Calculated properties

- delafossite copper aluminum oxide (R-3m), -3% (11-20) biaxial strain: PBEsol (remark: without LO-TO splitting) highest zone-center phonon frequency 822 cm-1; vs lab value: unstrained CuAlO2 (delafossite, R-3m): highest zone-centre phonon = 767 cm⁻¹ (powder, Raman spectroscopy)
- SrBaO<sub>4</sub> (C2/m): r2SCAN+rVV10 (remark: doubtful: it includes the strain energy of another functional's geometry) formation energy -2.20 eV/atom
- InGa2AlAs4 (P3m1): GFN1-xTB (tight binding) (remark: without LO-TO splitting) highest zone-center phonon frequency 335 cm-1
- Ca<sub>2</sub>Ag<sub>3</sub>La (P4/mmm), in the unit cell of Ca<sub>2</sub>Mg<sub>3</sub>La: r²SCAN mean distance to the nearest neighbour 3.420 Å, mean distance from the Ag site to its first shell of neighbours 3.621 Å
- Mg<sub>4</sub>SnTe<sub>5</sub> (I4/mmm): HSE06 theoretical band gap 0.00 eV
- SrHfPt (P4/nmm): r²SCAN resistivity from phonons at 300 K (in the basal plane) 23.25 μΩ cm, resistivity from phonons at 300 K (along c) 171.5 μΩ cm, electron-phonon coupling constant λ 0.330, electrons' mean free path at 300 K 6.393 nm
- TaWS<sub>3</sub>Te (P3m1): r2SCAN+D3(BJ) formation energy -0.88 eV/atom
- MnCo<sub>2</sub>In (Fm-3m): LDA net magnetic moment 1.04 μB/atom